DFT results

crystal & space group & case & theory & result & experiment \\
\hline
orthorhombic La$_2$Cu$_2$O$_5$ & #55 & Zn substituting for Cu, 1/8 substitution & r2SCAN meta-GGA & cell length a 5.470 Å; b 10.50 Å; cell parameter along the c axis 3.900 Å; relative variation of the volume per atom 0.682 % & - \\
tetragonal WPt$_9$Cu$_2$ & #123 & Fe substituting for Cu, 1/8 substitution & r2SCAN meta-GGA & cell length a 3.899 Å; cell parameter along the c axis 11.63 Å; mean dopant-site bond length (CN = 12) 2.752 Å; relative variation of the volume per atom 0.152 % & - \\
tetragonal Sr$_2$Zn$_5$Sn$_3$ & #99 & - & r2SCAN meta-GGA & cell length a 4.478 Å; cell parameter along the c axis 11.59 Å & - \\
ReAgF6 & R-3 & Mn substituting for Re, 1 in 4 & r2SCAN meta-GGA & cell length a 5.201 Å; cell parameter along the c axis 15.04 Å; mean dopant-site bond length (CN = 6) 1.824 Å; relative variation of the volume per atom -2.830 % & - \\
V3PO7 & - & (11-20) film, about 8 Å thick (on the ordered crystal's own axes) & DFT (PBEsol) & cell length a 5.157 Å; b 6.482 Å; nearest-neighbor distance averaged over all atoms 1.711 Å; out-of-plane distance between the outermost atoms 7.066 Å & - \\
monoclinic Cd$_2$Zn$_2$Se$_3$Te & #6 & I substituting for Se (site 5 of 6), 1/12 substitution & r2SCAN meta-GGA & cell length a 7.400 Å; b 4.274 Å; cell parameter along the c axis 14.13 Å; mean dopant-site bond length (CN = 4) 2.976 Å; relative variation of the volume per atom 2.934 % & - \\
CoNiCu3Al5 & P4mm & Zn substituting for Al (site 5 of 5), 1 in 20 & r2SCAN meta-GGA & cell length a 2.910 Å; cell parameter along the c axis 14.57 Å; mean dopant-site bond length (CN = 14) 2.686 Å; relative variation of the volume per atom -0.192 % & - \\
orthorhombic CaCu$_2$As$_2$ & #67 & Co substituting for Cu (5-fold site), 1/12 substitution & r2SCAN meta-GGA & cell length a 5.910 Å; b 5.906 Å; cell parameter along the c axis 9.996 Å; mean dopant-site bond length (CN = 5) 2.322 Å; relative variation of the volume per atom -0.826 % & - \\
orthorhombic KIO$_2$F$_2$ & #29 & - & HSE06 hybrid DFT & cell length a 8.513 Å; b 6.034 Å; cell parameter along the c axis 8.543 Å; calculated density 3.572 g/cm³; nearest-neighbor distance averaged over all atoms 2.003 Å; shortest interatomic contact 1.773 Å & a = 8.394 Å (on the paper's own axes) \\
monoclinic Ba$_2$LuBiO$_6$ & #12 & Ge substituting for Bi, 1/4 substitution & r2SCAN meta-GGA & cell length a 10.35 Å; b 5.973 Å; cell parameter along the c axis 5.998 Å; mean dopant-site bond length (CN = 6) 1.945 Å; relative variation of the volume per atom -2.461 % & - \\
tetragonal PtCuAl$_6$ & #123 & In substituting for Al (site 1 of 3), 1/24 substitution & r2SCAN meta-GGA & cell length a 3.976 Å; cell parameter along the c axis 7.689 Å; mean dopant-site bond length (CN = 12) 2.923 Å; relative variation of the volume per atom 1.934 % & - \\
ZnTe & F-43m & Ga substituting for Zn, 6.25% Ga & r2SCAN meta-GGA & cell length a 6.141 Å; mean dopant-site bond length (CN = 4) 2.776 Å; relative variation of the volume per atom 1.325 % & - \\
cubic MnCoSb & #225 & Ge substituting for Sb (site 1 of 2), 1/8 substitution & DFT (PBEsol) & cell length a 11.31 Å; mean dopant-site bond length (CN = 10) 2.661 Å; relative variation of the volume per atom -1.819 % & - \\
orthorhombic La$_2$Ag$_4$ZnAl$_3$ & #21 & Ge substituting for Al (4-fold site), 1/9 substitution & r2SCAN meta-GGA & cell length a 6.351 Å; b 6.400 Å; cell parameter along the c axis 10.47 Å; mean dopant-site bond length (CN = 4) 2.635 Å; relative variation of the volume per atom -0.203 % & - \\
hexagonal Pt$_2$Si$_3$ & #194 & - & r2SCAN meta-GGA & cell length a 3.909 Å; cell parameter along the c axis 12.01 Å & Pt2Si3 (P63/mmc): a = 3.841, c = 11.924 Å (film, X-ray diffraction) \\
tetragonal La$_2$AsSb & #123 & - & r2SCAN meta-GGA & cell length a 4.519 Å; cell parameter along the c axis 6.396 Å; calculated density 6.031 g/cm³; nearest-neighbor distance averaged over all atoms 3.196 Å; shortest interatomic contact 3.196 Å & - \\